First-principles data

crystal & symmetry & system & experiment & method & remark & result \\
\hline
ordered AlAs$_{0.375}$Sb$_{0.625}$ & R3m & ordered, space group R3m, 38% unlike pairs & - & MACE-MPA-0 (machine-learned potential) & - & cell volume per atom 27 Å³/atom \\
shandite Co$_3$Sn$_2$S$_2$ & - & - & a = 5.366, c = 13.173 Å (powder X-ray diffraction), density 7.25 g/cm³ (rhombohedral, 298 K, calculated from X-ray cell) & DFT (PBEsol) & - & lattice parameter a 5.290 angstrom; c 12.98 angstrom; density ρ 7.574 g/cm3; average nearest-neighbor distance ⟨d$_{NN}$⟩ 2.282 angstrom; minimum first-shell coordination distance d$_{min}$ of Sn 2.645 angstrom; maximum distance from Sn to its first-shell neighbors 2.833 angstrom \\
Ir2HgGa & P42/mmc & - & - & DFT (PBEsol) & doubtful & reflectance at 589 nm 51.13 %; RI at 589 nm 3.073; 589 nm extinction coefficient 2.926; RI at 193 nm 2.203 \\
Al1 Pt3 & Cmmm & - & Al1 Pt3 (P4/mbm): formation enthalpy -280 kJ/mol (quoted from the de Boer 1988 and Pretorius 1991 compilations) & MS-B86bl & doubtful: it includes the strain energy of another functional's geometry & formation energy from the elements -0.7 eV per atom \\